First-principles data

ordered Hf0.5Ti0.5S1.5Se0.5 in Cm | r2SCAN+D3(BJ) | V/N 21.5 A^3/atom
ordered Sn0.125Ge0.8125Si0.0625 in P3m1 | GFN1-xTB (tight binding) | V/N 25.1 A^3/atom
W5Al2C3 (tungsten aluminum carbide) in R-3m, (11-20) biaxial strain, ε = -3% | r²SCAN | V/N 12.4 A^3/atom
CaMnAs (calcium manganese arsenide) in P4/nmm, 4.5 GPa | r²SCAN (remark: doubtful) | V/N 19.5 A^3/atom
ordered Zr0.25Ti0.75Se3 in Cm | r2SCAN+D3(BJ) | V/N 22.2 A^3/atom
WMo2CrC4 in Imm2, Imm2 order with 44% unlike pairs | r²SCAN | V/N 9.9 A^3/atom
niobium diboride (NbB2) in P63/mmc | GGA-PBEsol | V/N 9.7 A^3/atom
Hf2Mn3Fe in R-3m | GGA-PBEsol | V/N 13.6 A^3/atom
Pt in Im-3m | GGA-PBEsol | V/N 15.2 A^3/atom [measured: Pt (Fm-3m): volume = 15.08 Å³/atom (diffraction)]
Cu3Au-type PtNi3, in the ferromagnetic phase | r²SCAN | V/N 11.9 A^3/atom
η2-AlCu, (001) biaxial strain, ε = +1.5% | BLYP | V/N 15.0 A^3/atom [measured: unstrained AlCu (C2/m): volume = 14.03 Å³/atom (diffraction)]
IrRh5Al8 in P2/m, -0.75% biaxial strain in the (001) plane | PET-OMat-S (machine-learned potential) | V/N 14.9 A^3/atom
C3H5N9 in P-1, (001) biaxial strain, ε = +1% | rVV10 | V/N 9.8 A^3/atom [measured: unstrained C3H5N9 (P-1): volume = 9.92 Å³/atom (150 K, diffraction)]
Nb2CS2 in R-3m, uniaxial strain ε = +1.6% along [11-20] | rev-vdW-DF2 | V/N 15.9 A^3/atom [measured: unstrained Nb2CS2 (R-3m): volume = 15.76 Å³/atom (diffraction)]
Zr-Au-Ga compound ZrAuGa in P63/mmc | r²SCAN | V/N 18.2 A^3/atom
TcPt3O6 (technetium platinum oxide) in Cmmm, (010) biaxial strain, ε = +3% | rev-vdW-DF2 | V/N 11.9 A^3/atom
Mg3YLu2Rh2Au in Amm2 | r²SCAN | V/N 20.5 A^3/atom
Ba2IrO4 (barium iridium oxide) in I4/mmm, (100) biaxial strain, ε = +1.6% | r²SCAN | V/N 15.6 A^3/atom
ordered K0.5Rb0.5CdIrCl6 in C2, uniaxial strain ε = +2% along [100] | PET-OMat-S (machine-learned potential) | V/N 30.5 A^3/atom
magnesium orthotitanate (Mg2TiO4) in Imma | HSE | V/N 10.7 A^3/atom
BaVO2H in P4/mmm | r²SCAN | V/N 12.5 A^3/atom
Pd-Sn-Ga compound Pd5SnGa in P4/mmm | r²SCAN | V/N 16.2 A^3/atom
Sr2ZnPBi in Cmc21 | SOGGA11 | V/N 31.1 A^3/atom
CB4Cl6O in R3m, 1 GPa | HSE06+D3 | V/N 20.6 A^3/atom [measured: CB4Cl6O (R3m) at ambient pressure: volume = 22.69 Å³/atom (292 K, diffraction)]